Rb5CuSe3 (P-62m), +3% biaxial strain in the (11-20) plane, other dimensions held by r2SCAN meta-GGA → strain energy Es 5.401 meV per atom, mean biaxial stress (tension positive) 0.686 GPa
PtVSe4 (P-3m1), constrained to the SnPtSe4 lattice by PBE+D3(BJ) → magnetic moment per atom 0.22 Bohr magnetons per atom
NaPO3 (R-3c), +3% biaxial strain in the (0001) plane by GGA-PBE → V/N 15.2 A^3/atom [observed: unstrained NaPO3 (P21/c): volume 13.12 Å³/atom (diffraction)]
Sn2Nb (Fddd) by GGA-PBE → V/N 22.8 A^3/atom [observed: volume 22.12 Å³/atom (diffraction)]
B8NAs4Sb3 (P3m1) by GGA-PBEsol → electronic DOS in a window of about ±0.4 eV centered on the Fermi energy 0.088 states/eV per atom
CdO (cadmium monoxide), 2D form by HSE06 hybrid DFT → computed bandgap 0.93 eV
wurtzite InN (P63mc) by DFT-LDA (remark: doubtful) → elastic constant C44 48.90 GPa, isotropic Poisson ratio (VRH) 0.329, empirical-model Hv 8.434 GPa, polycrystalline longitudinal elastic wave velocity vl 5.590 km s⁻¹, polycrystalline shear wave velocity 2.824 km s⁻¹, θD from elastic constants 379.9 K [observed: Knoop hardness 1140 kgf/mm², or 11.18 GPa (wurtzite), Debye temperature 660 K (298 K); InN (P63mc): C44 55 GPa (film, grazing-incidence inelastic x-ray scattering)]
Mn4Ca5CO13 (Pm) by PBE+U → V/N 12.3 A^3/atom
NbZrN2 (P-6m2), ε = +3.6% along [11-20], all other strain components zero by DFT-LDA → electronic DOS in a window of about ±0.2 eV centered on the Fermi energy 0.440 states/eV per atom, ⟨vF⟩ 4.047 10⁵ m/s
In5PAs4 (I-4m2) by TPSS → computed bandgap 0.00 eV
ReMoS4 (P-3m1) by SCAN → electronic DOS in a window of about ±0.4 eV centered on the Fermi energy 0.427 states/eV per atom
ZnNiLa2Se6 (R-3) by GGA-PBE → mass density 6.323 g/cm^3, mean NN distance 2.593 Å, a-axis length 7.401 Å, c-axis lattice parameter 14.55 Å, ⟨d⟩ from the Se site to its 2 NNs 2.550 Å